First-principles data

HSE06+D3(BJ) predicts that a (11-20) slab of GaAlPSb (space group P3m1) (d_slab = 8.2 Å) has a theoretical min. direct gap of 1.934 eV.

rVV10 gives Bi substituting for Se (site 1 of 4) in WMoSe2Te2 (space group P3m1) (1 in 16) a substitutional energy of 2.2 eV.

DFT (PBE) predicts that ZrTiO4 (space group I41/amd) has an average volume per atom of 13 Å3/atom.

DFT-LDA gives a neutral boron interstitial in ThNi2 (space group Fd-3m) (24-atom simulation cell, Th-rich chemical potentials) (remark: doubtful: it includes the strain energy of another functional's geometry) an E_form of -0.2 eV.

DFT (PBE) gives GeSi2O6 (space group C2) an average volume per atom of 13 Å3/atom.

DFT (PBEsol) gives Ag3Sn (space group R-3m) an average volume per atom of 18 Å3/atom. In the lab, Ag3Sn (Pmmn) shows a volume of 18.49 Å³/atom (diffraction).

DFT (PBEsol) gives sulfur replacing antimony (next to 1 Si) in Sr3Si2Sb4 (space group C2/c) (1 out of 16) a theoretical largest eigenvalue gap in the neighborhood of the Fermi level of 0.406 eV and a theoretical electronic gap between occupied and empty levels of 0.000 eV.

DFT (PBE) predicts that a (010) slab of SrZn2Si2 (space group Imm2) (d_slab = 8.9 Å) (remark: doubtful) has a D(E) averaged from about 0.2 eV below to about 0.2 eV above EF of 0.398 states/eV per atom.